Calculated properties

[r²SCAN+U] Mn3Nb6O11 (P-3m1, trigonal) (remark: without scattering by spins): κ_L along a at room temperature (BTE, r2SCAN+U) = 13.09 W/m·K, r2SCAN+U phonon thermal conductivity in the b direction at room temperature from the Boltzmann transport equation = 13.09 W/m·K, phonon thermal conductivity in the c direction at room temperature from the BTE with r2SCAN+U force constants = 11.02 W/m·K, largest principal value of the r2SCAN+U BTE lattice thermal conductivity tensor at room temperature = 13.09 W/m·K, average lattice thermal conductivity of the isotopically pure crystal at room temperature (BTE, r2SCAN+U) = 12.41 W/m·K
[r²SCAN+U] SrMgCr(PO4)2 (P-1, triclinic) (remark: without scattering by spins): κ_L along a at room temperature (BTE, r2SCAN+U) = 1.84 W/m·K, r2SCAN+U phonon thermal conductivity in the b direction at room temperature from the Boltzmann transport equation = 2.18 W/m·K, phonon thermal conductivity in the c direction at room temperature from the BTE with r2SCAN+U force constants = 1.77 W/m·K, largest principal value of the r2SCAN+U BTE lattice thermal conductivity tensor at room temperature = 2.38 W/m·K, average lattice thermal conductivity of the isotopically pure crystal at room temperature (BTE, r2SCAN+U) = 1.90 W/m·K
[r²SCAN+U] LuTiO3 (Pnma) (remark: without scattering by spins): κ_L along a at room temperature (BTE, r2SCAN+U) = 5.06 W/m·K, r2SCAN+U phonon thermal conductivity in the b direction at room temperature from the Boltzmann transport equation = 4.09 W/m·K, phonon thermal conductivity in the c direction at room temperature from the BTE with r2SCAN+U force constants = 4.32 W/m·K, largest principal value of the r2SCAN+U BTE lattice thermal conductivity tensor at room temperature = 5.06 W/m·K, average lattice thermal conductivity of the isotopically pure crystal at room temperature (BTE, r2SCAN+U) = 4.51 W/m·K
[r²SCAN+U] BiCrO3 (Pnma) (remark: without scattering by spins): κ_L along a at room temperature (BTE, r2SCAN+U) = 1.88 W/m·K, r2SCAN+U phonon thermal conductivity in the b direction at room temperature from the Boltzmann transport equation = 1.71 W/m·K, phonon thermal conductivity in the c direction at room temperature from the BTE with r2SCAN+U force constants = 1.65 W/m·K, largest principal value of the r2SCAN+U BTE lattice thermal conductivity tensor at room temperature = 1.88 W/m·K, average lattice thermal conductivity of the isotopically pure crystal at room temperature (BTE, r2SCAN+U) = 1.75 W/m·K
[r²SCAN+U] manganese metasilicate (P21/c, monoclinic) (remark: without scattering by spins): κ_L along a at room temperature (BTE, r2SCAN+U) = 3.42 W/m·K, r2SCAN+U phonon thermal conductivity in the b direction at room temperature from the Boltzmann transport equation = 2.81 W/m·K, phonon thermal conductivity in the c direction at room temperature from the BTE with r2SCAN+U force constants = 5.55 W/m·K, largest principal value of the r2SCAN+U BTE lattice thermal conductivity tensor at room temperature = 5.79 W/m·K, average lattice thermal conductivity of the isotopically pure crystal at room temperature (BTE, r2SCAN+U) = 3.77 W/m·K
[r²SCAN+U] O3-sodium chromite (remark: without scattering by spins): κ_L along a at room temperature (BTE, r2SCAN+U) = 31.49 W/m·K, r2SCAN+U phonon thermal conductivity in the b direction at room temperature from the Boltzmann transport equation = 31.49 W/m·K, phonon thermal conductivity in the c direction at room temperature from the BTE with r2SCAN+U force constants = 11.01 W/m·K, largest principal value of the r2SCAN+U BTE lattice thermal conductivity tensor at room temperature = 31.49 W/m·K, average lattice thermal conductivity of the isotopically pure crystal at room temperature (BTE, r2SCAN+U) = 24.90 W/m·K
[r²SCAN+U] BeGa2O4 (Pnma): κ_L along a at room temperature (BTE, r2SCAN+U) = 7.25 W/m·K, r2SCAN+U phonon thermal conductivity in the b direction at room temperature from the Boltzmann transport equation = 10.92 W/m·K, phonon thermal conductivity in the c direction at room temperature from the BTE with r2SCAN+U force constants = 14.20 W/m·K, largest principal value of the r2SCAN+U BTE lattice thermal conductivity tensor at room temperature = 14.20 W/m·K, thermal-conductivity-weighted median phonon mean free path Λ_50 at room temperature (Boltzmann transport, r2SCAN with Hubbard U) = 54.8 nm, average lattice thermal conductivity of the isotopically pure crystal at room temperature (BTE, r2SCAN+U) = 10.92 W/m·K
[r²SCAN+U] CaNi(CO3)2 (R-3, rhombohedral) (remark: without scattering by spins): κ_L along a at room temperature (BTE, r2SCAN+U) = 7.32 W/m·K, r2SCAN+U phonon thermal conductivity in the b direction at room temperature from the Boltzmann transport equation = 7.32 W/m·K, phonon thermal conductivity in the c direction at room temperature from the BTE with r2SCAN+U force constants = 6.06 W/m·K, largest principal value of the r2SCAN+U BTE lattice thermal conductivity tensor at room temperature = 7.32 W/m·K, average lattice thermal conductivity of the isotopically pure crystal at room temperature (BTE, r2SCAN+U) = 6.94 W/m·K
[r²SCAN+U] Cu3VO6 (Cmc21) (remark: without scattering by spins): κ_L along a at room temperature (BTE, r2SCAN+U) = 1.54 W/m·K, r2SCAN+U phonon thermal conductivity in the b direction at room temperature from the Boltzmann transport equation = 0.69 W/m·K, phonon thermal conductivity in the c direction at room temperature from the BTE with r2SCAN+U force constants = 2.19 W/m·K, largest principal value of the r2SCAN+U BTE lattice thermal conductivity tensor at room temperature = 2.19 W/m·K, average lattice thermal conductivity of the isotopically pure crystal at room temperature (BTE, r2SCAN+U) = 1.48 W/m·K
[r²SCAN+U] Na2Cu5Si4O14 (P-1, triclinic) (remark: without scattering by spins): κ_L along a at room temperature (BTE, r2SCAN+U) = 4.58 W/m·K, r2SCAN+U phonon thermal conductivity in the b direction at room temperature from the Boltzmann transport equation = 3.44 W/m·K, phonon thermal conductivity in the c direction at room temperature from the BTE with r2SCAN+U force constants = 4.84 W/m·K, largest principal value of the r2SCAN+U BTE lattice thermal conductivity tensor at room temperature = 7.28 W/m·K, average lattice thermal conductivity of the isotopically pure crystal at room temperature (BTE, r2SCAN+U) = 5.29 W/m·K
[r²SCAN+U] ilmenite-type MnGeO3 (R-3) (remark: without scattering by spins): κ_L along a at room temperature (BTE, r2SCAN+U) = 11.88 W/m·K, r2SCAN+U phonon thermal conductivity in the b direction at room temperature from the Boltzmann transport equation = 11.88 W/m·K, phonon thermal conductivity in the c direction at room temperature from the BTE with r2SCAN+U force constants = 8.15 W/m·K, largest principal value of the r2SCAN+U BTE lattice thermal conductivity tensor at room temperature = 11.88 W/m·K, average lattice thermal conductivity of the isotopically pure crystal at room temperature (BTE, r2SCAN+U) = 10.72 W/m·K
[r²SCAN+U] double perovskite barium manganese tungstate (Fm-3m, cubic) (remark: without scattering by spins): κ_L along a at room temperature (BTE, r2SCAN+U) = 4.31 W/m·K, r2SCAN+U phonon thermal conductivity in the b direction at room temperature from the Boltzmann transport equation = 4.31 W/m·K, phonon thermal conductivity in the c direction at room temperature from the BTE with r2SCAN+U force constants = 4.31 W/m·K, largest principal value of the r2SCAN+U BTE lattice thermal conductivity tensor at room temperature = 4.31 W/m·K, average lattice thermal conductivity of the isotopically pure crystal at room temperature (BTE, r2SCAN+U) = 4.32 W/m·K
[r²SCAN+U] CsCu3O2 (P-3m1, trigonal): κ_L along a at room temperature (BTE, r2SCAN+U) = 1.66 W/m·K, r2SCAN+U phonon thermal conductivity in the b direction at room temperature from the Boltzmann transport equation = 1.66 W/m·K, phonon thermal conductivity in the c direction at room temperature from the BTE with r2SCAN+U force constants = 0.50 W/m·K, largest principal value of the r2SCAN+U BTE lattice thermal conductivity tensor at room temperature = 1.66 W/m·K, thermal-conductivity-weighted median phonon mean free path Λ_50 at room temperature (Boltzmann transport, r2SCAN with Hubbard U) = 3.2 nm, average lattice thermal conductivity of the isotopically pure crystal at room temperature (BTE, r2SCAN+U) = 1.29 W/m·K
[r²SCAN+U] tetragonal barium tungstate: κ_L along a at room temperature (BTE, r2SCAN+U) = 2.66 W/m·K, r2SCAN+U phonon thermal conductivity in the b direction at room temperature from the Boltzmann transport equation = 2.66 W/m·K, phonon thermal conductivity in the c direction at room temperature from the BTE with r2SCAN+U force constants = 2.26 W/m·K, largest principal value of the r2SCAN+U BTE lattice thermal conductivity tensor at room temperature = 2.66 W/m·K, thermal-conductivity-weighted median phonon mean free path Λ_50 at room temperature (Boltzmann transport, r2SCAN with Hubbard U) = 20.1 nm, average lattice thermal conductivity of the isotopically pure crystal at room temperature (BTE, r2SCAN+U) = 2.53 W/m·K; vs measured: thermal conductivity = 2.324 W/(m K) (single crystal, in the basal plane, 323.15 K, laser flash diffusivity with measured specific heat and density), thermal conductivity = 2.256 W/(m K) (single crystal, along c, 323.15 K, laser flash diffusivity with measured specific heat and density)
[r²SCAN+U] Li5Cu2Fe5O12 (C2, monoclinic) (remark: without scattering by spins): κ_L along a at room temperature (BTE, r2SCAN+U) = 5.18 W/m·K, r2SCAN+U phonon thermal conductivity in the b direction at room temperature from the Boltzmann transport equation = 6.86 W/m·K, phonon thermal conductivity in the c direction at room temperature from the BTE with r2SCAN+U force constants = 5.72 W/m·K, largest principal value of the r2SCAN+U BTE lattice thermal conductivity tensor at room temperature = 6.86 W/m·K, average lattice thermal conductivity of the isotopically pure crystal at room temperature (BTE, r2SCAN+U) = 5.88 W/m·K
[r²SCAN+U] brannerite-type manganese metavanadate (remark: without scattering by spins): κ_L along a at room temperature (BTE, r2SCAN+U) = 3.36 W/m·K, r2SCAN+U phonon thermal conductivity in the b direction at room temperature from the Boltzmann transport equation = 6.33 W/m·K, phonon thermal conductivity in the c direction at room temperature from the BTE with r2SCAN+U force constants = 3.15 W/m·K, largest principal value of the r2SCAN+U BTE lattice thermal conductivity tensor at room temperature = 6.33 W/m·K, average lattice thermal conductivity of the isotopically pure crystal at room temperature (BTE, r2SCAN+U) = 4.15 W/m·K